trigonal Te (#152) by r2SCAN+D3(BJ)-ATM → bulk modulus 21 GPa [measured: bulk modulus 23 GPa (298 K)]
MgCdSe2 (R3m) by SevenNet-0+D3(BJ) (machine-learned potential) → bulk modulus 49 GPa
R8 Si (#148) by modified Tersoff (force field) (remark: doubtful: it relaxed to a cell whose proportions differ from the given one's by over 8%) → bulk modulus 103 GPa [measured: bulk modulus 108 GPa (Si-XII (r8), pressure derivative fixed at 5, compression)]
TiTa3Co8 (#156) by EAM (force field) → bulk modulus 184 GPa
Au3Cu3Bi2 (Amm2) by PET-OMAD-S (machine-learned potential) → bulk modulus 104 GPa
Li2O (Fm-3m) by PBEsol → bulk modulus 84 GPa [measured: bulk modulus 89 GPa (room temperature or extrapolated to static limit)]
InBPAs (R3m) by PET-OMat-S (machine-learned potential) → bulk modulus 73 GPa
WGeSi (#12) by MACE-MPA-0 (machine-learned potential) → bulk modulus 234 GPa
Ge13C3 (#8) by MACE-MPA-0 (machine-learned potential) → bulk modulus 89 GPa
GaP (F-43m), on the lattice of GaAs by PET-MAD-S 1.6 (machine-learned potential) → bulk modulus 48 GPa [measured: unstrained GaP (zincblende, F-43m): bulk modulus 87.4 GPa (EXAFS)]
LiTi2Se4 (#227) by MACE-MPA-0 (machine-learned potential) → bulk modulus 44 GPa
rhombohedral Bi2Se3 (#166) by PBE+D3(BJ) → bulk modulus 39 GPa [measured: bulk modulus 53 GPa (rhombohedral tetradymite, 300 K, high-pressure powder XRD)]
Ti2VCN2 (#164) by PET-OMat-S (machine-learned potential) → bulk modulus 271 GPa
C15 CaAl2 (#227) by PBEsol → bulk modulus 59 GPa [measured: bulk modulus 47 GPa]
In2AlPAs2 (Imm2) by PET-MAD-S 1.6 (machine-learned potential) → bulk modulus 63 GPa
antiperovskite Sc3SnC by PBEsol → bulk modulus 110 GPa
Mn2Pt3Ni3 (#47) by MACE-MPA-0 (machine-learned potential) → bulk modulus 206 GPa
HfZrN2 (#43) by PET-OMat-S (machine-learned potential) → bulk modulus 237 GPa
ZrTiSi2 (#47) by PET-OMat-S (machine-learned potential) → bulk modulus 115 GPa
Mg2Cu3O5 (I-4m2) by MACE-MPA-0 (machine-learned potential) → bulk modulus 116 GPa
FeCo2Ni (#25) by MACE-MPA-0 (machine-learned potential) → bulk modulus 176 GPa
RuCoAgAl (#216) by PBE → bulk modulus 165 GPa
L12-ordered Cu3Au, fixed Co3Au cell by PET-OMat-S (machine-learned potential) → bulk modulus 189 GPa [measured: unstrained Cu3Au (Pm-3m): bulk modulus 152 GPa]
PdAs2 (#15) by LDA → bulk modulus 97 GPa